Calculations on InGa3P3As in Pm with r2SCAN meta-GGA yield a bulk modulus of 78 GPa.
With DFT (PBEsol), we obtain for the Hf<sub>In</sub> defect in rock-salt InP (with 12.5% hafnium) a density of states within about 0.4 eV of the Fermi level of 0.362 states/eV per atom.
With SOGGA, we obtain for the (10-10) surface of YbZnSn in P63mc (15.9 Å film) (remark: doubtful) a density of states within about 0.2 eV of the Fermi level of 0.425 states/eV per atom.
Calculations on rutile VO<sub>2</sub> in P4<sub>2</sub>/mnm, No. 136 with SevenNet-l3i5 (machine-learned potential) (remark: doubtful: it relaxed to a cell whose proportions differ from the given one's by over 8%) yield a volume of 10 Å³ per atom. Experimentally, it has a volume of 9.77 Å³/atom (diffraction).